Calculated properties

- ordered In$_{0.25}$Al$_{0.75}$N (P3m1), +1.6% equibiaxial strain in (0001): HSEsol calculated E$_{gap}$ 2.6 eV
- CsPbI3 (Cmcm): HSE06 E$_{form}$ -1.2 eV per atom; vs measured: CsPbI3 (Pnma): formation enthalpy = -538.9 kJ/mol (solution calorimetry in DMSO)
- BaGeN2 (P4/nmm): r2SCAN lowest zone-center optical phonon frequency (negative if imaginary) 73.94 1/cm
- Pd$_2$CuZn (C2/m): PBEsol volume per atom 14 A^3/atom
- AlTe (C2/m): r2SCAN a 7.153 angstrom, unit-cell edge length b 4.136 angstrom, c-axis length 4.134 angstrom, volumetric mass density 5.141 g cm⁻³, mean nearest-neighbour distance 2.920 angstrom, average bond length from Te to its 6 closest atoms 2.923 angstrom
- B19 MoRh (Pmma): LDA DOS within ~0.2 eV of E$_F$ 0.741 states/eV per atom, ⟨v$_F$⟩ 5.239 10⁵ m/s
- BaAuAgSnGe (C2): HSEsol volume per atom 24 A^3/atom
- LiNbO3-type ZnSnO$_3$ (R3c), +2.25% uniaxial deformation along [0001], cell otherwise fixed: PBEsol (remark: without LO-TO splitting) highest-frequency Γ mode without LO–TO splitting 647 1/cm
- MgSiO3 post-perovskite (Cmcm), +3.38% shear strain between [010] and [100]: HISS calculated E$_{gap}$ 8.6 eV; vs measured: unstrained MgSiO3 (enstatite, Pbca): band gap = 8.8 eV (300 K, normal-incidence specular reflectance)
- Ti$_3$Ge (Cmcm): PET-OMat-S (machine-learned potential) Voigt–Reuss–Hill shear modulus 49.30 GPa, isotropic Young's modulus in the Voigt–Reuss–Hill (VRH) scheme 130.1 GPa, ν$_{VRH}$ 0.320, longitudinal wave velocity of the polycrystalline aggregate 5.777 km s⁻¹, polycrystalline shear wave velocity 2.973 km s⁻¹, θ$_D$ from the mean sound velocity 392.6 K
- In$_2$SSe$_2$ (Cm): LAK (remark: doubtful: it includes the strain energy of another functional's geometry) E$_{form}$ -0.8 eV per atom
- BaCuSn$_3$ (I4mm): HSE06 (remark: without LO-TO splitting) highest-frequency Γ mode without LO–TO splitting 166 1/cm
- Mg$_3$BN$_3$ (P4/mmm), +2% [001] uniaxial strain: r²SCANh calculated minimum direct band gap 1.682 eV, E$_{strain}$ 3.476 meV/atom, uniaxial stress (tension positive) 5.402 GPa
- BeCdGeOS3 (P1), -2% biaxial strain parallel to (010): r2SCAN lowest zone-center optical phonon frequency (negative if imaginary) 79.57 1/cm, orientationally averaged electronic relative permittivity ε$_r$,∞ 5.268, orientationally averaged refractive index in the long-wavelength limit 2.295
- HfMo$_2$VC$_4$ (I4/mmm): PBEsol E$_{form}$ -0.3 eV per atom
- CsMg$_4$PAs$_2$ (P4/mmm): PBEsol calculated minimum direct band gap 1.199 eV
- MgTe (R3m), +1% biaxial strain in (0001), no Poisson relaxation: PET-OMat-S (machine-learned potential) E$_{strain}$ 1.599 meV/atom, average of the two in-plane principal stresses (tension taken as positive) 0.736 GPa
- RuIrPbO6 (P312), at 8 GPa: PBEsol DOS within ~0.2 eV of E$_F$ 0.549 states/eV per atom, spin polarisation in the vicinity of the Fermi level 36.22 %, max. atomic spin moment m$_s$ 0.574 Bohr magnetons
- Rh$_2$ZnAl (Fm$\bar{3}$m): r2SCAN a 5.956 angstrom, volumetric mass density 9.372 g cm⁻³, mean nearest-neighbour distance 2.579 angstrom, shortest Al–X distance (X in the first shell) 2.579 angstrom, first-shell Al bond distance (max.) 2.579 angstrom
- WSe$_3$ (Pbcm): AM05 (remark: doubtful: it includes the strain energy of another functional's geometry) E$_{form}$ 0.1 eV per atom
- LuCo$_2$Ge$_2$ (I4/mmm), -1.5% [001] uniaxial strain: MACE-MPA-0 (machine-learned potential) (remark: without LO-TO splitting) highest-frequency Γ mode without LO–TO splitting 274 1/cm
- Cu$_2$ZnSnS$_4$ (I$\bar{4}$2m): vdW-DF3-opt2 volume per atom 20 A^3/atom; vs measured: Cu2ZnSnS4 (I-4): volume = 20.02 Å³/atom (293 K, diffraction)
- AuAgCl6 (R-3), -1.5% biaxial strain in the (0001) plane, other dimensions held: HSE06 (remark: without LO-TO splitting) highest-frequency Γ mode without LO–TO splitting 332 1/cm
- NbIrCo$_2$ (P4/mmm), +0.8% equibiaxial strain in (110): N12 calculated E$_{gap}$ 0.0 eV
- CoNi$_7$ (Fm$\bar{3}$m): TM calculated E$_{gap}$ 0.0 eV
- dolomite-type CdMgC2O6 (R-3): r2SCAN E$_{form}$ -1.9 eV per atom
- RbCaIrH$_6$ (F$\bar{4}$3m): LDA CBM effective mass 0.64 mₑ
- Cs$_2$AgCl (R3m): MACE-MPA-0 (machine-learned potential) E$_{form}$ -1.0 eV per atom
- NbWO$_4$ (Pm): HSE06+D3(BJ) DOS within ~0.4 eV of E$_F$ 0.245 states/eV per atom
- MgZnSi2P4 (Cm): r²SCAN+rVV10 CBM effective mass 0.37 mₑ
- Ba2SnTe3 (C2/m): PBEsol a 8.239 angstrom, unit-cell edge length b 4.759 angstrom, c-axis length 11.72 angstrom, volumetric mass density 5.609 g cm⁻³, mean nearest-neighbour distance 3.339 angstrom, average bond length from Ba to its 6 closest atoms 3.440 angstrom
- ordered In$_{0.2}$Al$_{0.8}$Sb (Imm2), +3% biaxial strain in (001), no Poisson relaxation: r2SCAN mean nearest-neighbour distance 2.738 angstrom, shortest In–X distance (X in the first shell) 2.849 angstrom, first-shell In bond distance (max.) 2.884 angstrom